Calculated properties

crystal  space group  system  expt.  method  remark  result
ZrTiSeS3O2  -  atomically thin sheet, +4% biaxial strain in its plane  -  DFT-PBEsol  doubtful  valence band maximum below the vacuum level 5.67 eV
NbSiC2  R3m  -  -  MACE-MPA-0 (machine-learned potential)  -  C44 62.43 GPa
HfZr2CN2  I4mm  +0.8% biaxial strain in the (001) plane  -  PW91  -  density of states N(E) averaged over approximately EF ± 0.2 eV 0.273 states/eV per atom; ΔE vs. the undeformed cell 3.070 meV/atom; average in-plane stress (tensile positive) 4.593 GPa
Sc2AlN3  P-3m1  -  -  DFT-PBE  -  electron effective mass m* 0.31 mₑ
YScSi2O7  C2  -  -  DFT-PBE  -  calculated lowest direct band-gap energy E_dir 4.854 eV
Ir2GaBi  P-6m2  -  -  DFT-PBE  -  density of states N(E) averaged over approximately EF ± 0.2 eV 0.448 states/eV per atom; average Fermi velocity 6.137 10⁵ m/s
δ2-molybdenum mononitride  -  -  MoN (P63mc): volume 10.01 Å³/atom (diffraction)  PET-OMat-S (machine-learned potential)  -  mean atomic volume 10.1 A^3/atom
Cu2CdSnO4  P-3m1  -0.8% biaxial strain in the (11-20) plane  -  MACE-MPA-0 (machine-learned potential)  -  ΔE vs. the undeformed cell 1.145 meV/atom; average in-plane stress (tensile positive) -1.538 GPa